rSCAN run on CaF2-type cobalt disilicide, (001)-plane biaxial strain: -2% finished: average DOS within approximately ±0.2 eV of the Fermi level = 0.322 states/eV per atom, average Fermi velocity = 7.848 10⁵ m/s
PBE+D3(BJ) run on Hf2ZrTiS8 (P2/m), -3% biaxial strain in the (001) plane finished: longest S–X distance (X = first-shell neighbor) = 2.522 Å, (001) out-of-plane strain = 0.996 %
optB86b-vdW run on WC-type zirconium monotelluride finished: ΔEf = -0.95 eV per atom
DFT (LDA) run on niobium mononitride (I4₁md) finished: elastic stiffness coefficient c33 = 679.4 GPa, elastic stiffness coefficient c44 = 235.8 GPa, ν (Hill average) = 0.207, speed of sound (longitudinal, polycrystalline) = 9.090 km s⁻¹, transverse sound velocity vt of the polycrystalline aggregate = 5.527 km s⁻¹, θD from elastic constants = 830.5 K; vs observed: NbN (hexagonal epsilon-NbN, P63/mmc): Poisson's ratio 0.272 (ceramic, 300 K, ultrasonic interferometry), longitudinal speed of sound 8.77 km/s (ceramic, 300 K, ultrasonic interferometry), transverse speed of sound 4.91 km/s (ceramic, 300 K, ultrasonic interferometry); NbN (phase not stated): Debye temperature 309 K
r²SCAN+rVV10 run on W4S7Se (P3m1), +0.8% biaxial strain in the (0001) plane finished: E(ε) − E(0) = 2.180 meV per atom, mean in-plane stress σ∥ (positive = tensile) = 2.344 GPa
PET-OMAD-S (machine-learned potential) run on HfSn₃S₈ (R3̄m), (0001)-plane biaxial strain: +0.5% finished: volume per atom = 23.0 Å³/atom
LDA+U run on CuAsBr₂I₂ (P2/m), under an applied pressure of 1.5 GPa (remark: doubtful: the gap is so narrow that the bands may be inverted) finished: CBM effective mass = 0.37 m_0
DFT-PBEsol run on ScGaAlN₃ (I4mm), cell parameters taken from ScInAlN₃ (remark: doubtful) finished: CBM effective mass = 0.29 m_0
PBE0 run on Ge₂N₂O (Cmc2₁), (100)-plane biaxial strain: +2% finished: computed band gap = 4.66 eV
WC run on titanium monocarbide (P6₃/mmc) finished: volume per atom = 11.9 Å³/atom; vs observed: TiC (Fm-3m): volume 10.13 Å³/atom (diffraction)
DFT-PBE run on LaV₅P₃ (Cmcm) finished: volume per atom = 15.6 Å³/atom
DFT-PBEsol run on HfZrO4 (R-3m), at 2 GPa finished: computed band gap = 3.51 eV
DFT-PBE run on ordered Sn₀.₅Si₀.₅O₂ (I4₁md), uniaxially strained by +0.5% along [001] finished: computed smallest valence-to-conduction band gap at the same k-point = 2.055 eV
DFT-r2SCAN run on tantalum monophosphide (I4₁md) finished: Voigt–Reuss–Hill shear modulus = 126.0 GPa, polycrystalline Young's modulus (Hill) = 316.2 GPa, elastic stiffness coefficient c11 = 376.1 GPa, elastic stiffness coefficient c12 = 168.6 GPa, elastic stiffness coefficient c13 = 137.1 GPa, elastic stiffness coefficient c33 = 311.1 GPa
DFT-PBE run on HfZrC2 (Fd-3m) (remark: doubtful: it includes the strain energy of another functional's geometry) finished: relative energy vs. R3̄m ordering = -0.009 meV per atom
DFT-PBE run on Ho₆Mn₈Fe₁₅ (Fm3̄m) finished: volume per atom = 14.6 Å³/atom
DFT-PBEsol run on MgO (R-3m), +0.5% biaxial strain in the (0001) plane finished: CBM effective mass = 0.39 m_0
PW91 run on rhombohedral GeSe (R3m) finished: volume per atom = 23.5 Å³/atom; vs observed: GeSe (Pnma): volume 22.91 Å³/atom (diffraction)
PET-OMat-S+D3(BJ) (machine-learned potential) run on ordered InTe₀.₂₅Se₀.₅S₀.₂₅ (P3m1), P3m1-ordered, unlike-pair fraction 12% finished: energy difference ΔE with respect to the P3m1 arrangement having 0% dissimilar-atom pairs = -0.507 meV per atom
DFT-PBEsol run on Cd₃SnTe₄ (Pm3̄m) finished: computed band gap = 0.00 eV
MACE-MPA-0+D3(BJ) (machine-learned potential) run on ordered Mg₀.₅Cd₀.₅S (P3m1) finished: volume per atom = 23.8 Å³/atom
r²SCAN+rVV10 run on ordered Sn₀.₆₂₅Ge₀.₃₇₅O (Cm), under an applied pressure of 1.5 GPa finished: CBM effective mass = 0.36 m_0
SCAN run on HfVO₄ (Cmmm) finished: magnetization M = 0.17 μB per atom
MACE-MPA-0 (machine-learned potential) run on A15 Mo₃Ga, (001)-plane biaxial strain: +1.5% finished: E(ε) − E(0) = 9.916 meV per atom, mean in-plane stress σ∥ (positive = tensile) = 6.670 GPa
DFT-PBE run on hcp magnesium metal (P6₃/mmc), (0001)-plane biaxial strain: -2% finished: computed band gap = 0.00 eV; vs observed: unstrained Mg (hex, P63/mmc): band gap 0 eV (a metal, no gap)
DFT-PBE run on SrHF (F-43m), on the lattice of BaHF (remark: doubtful) finished: softest optical mode frequency at q = 0 (negative if unstable) = 117.5 cm^-1
HSE06@PBE run on Cs2ZnBr4 (Pnma), +1% uniaxial strain along [010] finished: computed band gap = 5.10 eV
PET-OMat-S+D3(BJ) (machine-learned potential) run on PbBi₆S₁₀ (R3̄m) finished: softest optical mode frequency at q = 0 (negative if unstable) = 14.38 cm^-1
DFT-r2SCAN run on m-hafnium dioxide finished: computed smallest valence-to-conduction band gap at the same k-point = 4.249 eV; vs observed: smallest direct gap 5.61 eV (monoclinic, powder, 300 K, diffuse reflectance)
RPBE run on Ge₂Si₅C₅ (Cm), under an applied pressure of 4.5 GPa finished: computed band gap = 0.00 eV
DFT-PBE run on Sc₂Fe₃Ga (P6₃/mmc) finished: volume per atom = 14.7 Å³/atom
GFN1-xTB (tight binding) run on Si₃Ge₂Sn (P3m1), (0001)-plane biaxial strain: +2.4% (remark: without LO-TO splitting) finished: top zone-centre optical mode = 369 cm^-1